crystal & symmetry & case & lab value & method & remark & result \\
\hline
monoclinic CoNiGeSi & P2$_{1}$/m & under biaxial strain of -4.5% in the (001) plane & - & DFT (PBEsol) & doubtful: the average over energy may be far from the value at the Fermi level itself, and can even change the other way & density of states within about 0.2 eV of the Fermi level 0.385 states/eV per atom \\
orthorhombic Ge$_{2}$BiSb$_{3}$Te$_{8}$ & C222 & - & - & MACE-MPA-0 (machine-learned potential) & without LO-TO splitting & highest zone-center phonon frequency 141 cm⁻¹ \\
trigonal InAl$_{3}$N$_{4}$ & P3m1 & P = 2 GPa & - & DFT (PBEsol) & - & volume 11.5 Å³ per atom \\
orthorhombic ferric antimonate (FeSbO$_{4}$) & F222 & under biaxial strain of +1.6% in the (100) plane & - & r2SCAN meta-GGA & - & largest spin moment on one atom 3.845 μB; energy relative to the unstrained cell 6.516 meV/atom; mean in-plane stress, positive in tension 5.141 GPa \\
ZrSSe & - & 2D form & - & HSE06 hybrid DFT & doubtful & electron affinity 4.87 eV \\
trigonal TiSiC$_{2}$ & P3m1 & under uniaxial strain of -2.4% in the [11-20] direction & - & PBE0 & - & calculated band gap 1.96 eV \\
tetragonal indium metal (In) & I4/mmm & - & volume = 25.49 Å³/atom (diffraction) & r2SCAN meta-GGA & - & volume 26.3 Å³ per atom \\
trigonal NbMo$_{2}$ & P-3m1 & applied [1-100]–[0001] shear of +1.5% & - & DFT (PBE) & - & density of states within about 0.2 eV of the Fermi level 0.558 states/eV per atom; energy relative to the unstrained cell 1.282 meV/atom; shear stress 1.668 GPa \\